When rhombohedral CoPd in R-3m (under 6 GPa) is calculated with r2SCAN, the density of states within about 0.2 eV of the Fermi energy is 0.956 states/eV per atom, the average electron speed at the Fermi level is 3.999 10⁵ m/s, the spin polarization near E_F is -74.18 % and the max. atomic spin moment m_s is 2.039 Bohr magnetons. In experiments on CoPd (alloy, Fm-3m) at ambient pressure, the ordered moment is 2 μB (for Co, neutron diffuse scattering).
When tetragonal WTeO6 in P4mm is calculated with revPBE (remark: doubtful), the hole effective mass m_h* harmonically averaged over directions is 1.628 m_e.
When tetragonal KLaSn2O6 in P4/mmm (uniaxial strain ∥ [001]: +3%) is calculated with PBEsol, the mean lateral strain ε_lat is -0.728 %.
When cubic MnAu in Pm-3m (cell parameters taken from MnZn) is calculated with PBEsol, the mean nearest-neighbour distance is 2.547 angstrom and the mean bond length between the Au site and its 8 nearest neighbours is 2.547 angstrom.
We ran MACE-MPA-0 (machine-learned potential) on cubic Mo2Co in Fm-3m (remark: without LO-TO splitting) and found that its highest-frequency Γ mode without LO–TO splitting is 160 cm-1.
When ZrAl in P4/mmm is calculated with vdW-DF-cx, the volume is 18.9 Å³/atom.
We ran optB88-vdW on willemite-II Si3N4 in I-43d (under 1.5 GPa) and found that its calculated minimum vertical band gap is 4.328 eV. In experiments on Si3N4 (cubic spinel, Fd-3m) at ambient pressure, the band gap is 4.8 eV (powder, soft X-ray absorption and emission spectroscopy).
When tetragonal PtPdNi2 in P4mm is calculated with PET-OMat-S (machine-learned potential), the C44 is 105.7 GPa, the Poisson's ratio (Hill) is 0.338, the polycrystalline P-wave velocity is 4.732 km s⁻¹, the isotropic aggregate V_S is 2.340 km s⁻¹ and the Θ_D (elastic) is 331.0 K.
When monoclinic In2GeSiO7 in Cm (uniaxial strain ∥ [100]: +1.5%) is calculated with SevenNet-l3i5+D3(BJ) (machine-learned potential), the energy difference ΔE with respect to the unstrained lattice is 1.017 meV atom⁻¹ and the uniaxial stress (tension positive) is 1.773 GPa.
When trigonal SiC3O8 in P3m1 is calculated with PBE, the volume is 15.6 Å³/atom.
We ran SevenNet-l3i5 (machine-learned potential) on MgZn2Te3 in Imm2 and found that its formation enthalpy is -0.61 eV per atom.
When HfZr2Ni3Al3 in Amm2 (+2.25% biaxial strain in the (001) plane, other dimensions held) is calculated with MACE-MPA-0 (machine-learned potential), the energy difference ΔE with respect to the unstrained lattice is 14.65 meV atom⁻¹ and the mean in-plane stress (negative in compression) is 6.162 GPa.
We ran PBE on Mn3Al9Si in P63/mmc and found that its formation enthalpy is -0.27 eV per atom.
When rhombohedral Zr3Si3N8 in R3 (uniaxial strain ∥ [0001]: +0.5%) is calculated with PBE, the mean lateral strain ε_lat is -0.147 %.
When Cd3Hg4S4Se3 in R3m is calculated with PBEsol, the formation enthalpy is -0.35 eV per atom.
We ran PET-MAD-S 1.6 (machine-learned potential) on orthorhombic SrHfO3 in Imma (ε_biax = +3% in the (001) plane) and found that its volume is 14.2 Å³/atom.
We ran PET-OMAD-S (machine-learned potential) on monoclinic AlBN2 in Cm (remark: doubtful: it includes the strain energy of another functional's geometry) and found that its formation enthalpy is -1.03 eV per atom.
When orthorhombic Mn2AlSn2 in Cmce is calculated with PBE, the magnetic moment is 0.94 μB per atom.
When tetragonal YCuF2Cl2 in P4mm is calculated with PBE+D3(BJ), the calculated E_gap is 0.83 eV.
When orthorhombic PbPdS2 in Imma is calculated with PW91, the volume is 23.0 Å³/atom.
We ran PET-OMat-S (machine-learned potential) on monoclinic Ti2RuCu in P21/m (remark: without LO-TO splitting) and found that its highest-frequency Γ mode without LO–TO splitting is 279 cm-1.
When tetragonal TiVO4 in I-4m2 (starting from the F222 structure) is calculated with SCAN (remark: doubtful: it includes the strain energy of another functional's geometry), the E − E(I-4m2) is -0.03 meV atom⁻¹.
When RbVMnO6 in Imma is calculated with LDA, the density of states within about 0.4 eV of the Fermi energy is 0.442 states/eV per atom, the spin polarization near E_F is 69.45 % and the max. atomic spin moment m_s is 0.904 Bohr magnetons.
We ran PBE on orthorhombic InB2Sb3 in Imm2 and found that its crystal density is 6.044 g/cm3, its mean nearest-neighbour distance is 2.384 angstrom, its lattice parameter along the a axis is 3.940 angstrom, its lattice constant b is 12.04 angstrom, its c is 5.811 angstrom and its mean bond length between the B site and its 4 nearest neighbours is 2.332 angstrom.
We ran PBE on orthorhombic La2Co2Sn in Cmce and found that its lattice parameter along the a axis is 5.906 angstrom, its lattice constant b is 10.43 angstrom and its c is 7.187 angstrom.
When hexagonal Mn3Co2Al3 in P-6m2 is calculated with SevenNet-0 (machine-learned potential), the formation enthalpy is -0.24 eV per atom.
When a 2D sheet of WSTe is calculated with RPBE, the calculated minimum vertical band gap is 0.387 eV.
When orthorhombic TiMo2CrB4 in Amm2 (ε_biax = +2% in the (100) plane) is calculated with PBE, the lattice parameter along the a axis is 6.022 angstrom, the lattice constant b is 3.181 angstrom, the c is 8.499 angstrom, the crystal density is 6.834 g/cm3, the mean nearest-neighbour distance is 2.051 angstrom and the min. Mo–1NN distance is 2.300 angstrom.
We ran r2SCAN+rVV10 on cubic Ti in Fm-3m and found that its C44 is 67.77 GPa.
We ran EAM (force field) on tetragonal Ti5Co11 in P4mm and found that its volume is 13.0 Å³/atom.
When hexagonal Rh6PbGe in P-6m2 is calculated with r2SCAN (remark: doubtful: it includes the strain energy of another functional's geometry), the formation enthalpy is -0.06 eV per atom.
When cubic HgSO4 in F-43m is calculated with WC (remark: doubtful), the hole effective mass m_h* harmonically averaged over directions is 8.001 m_e.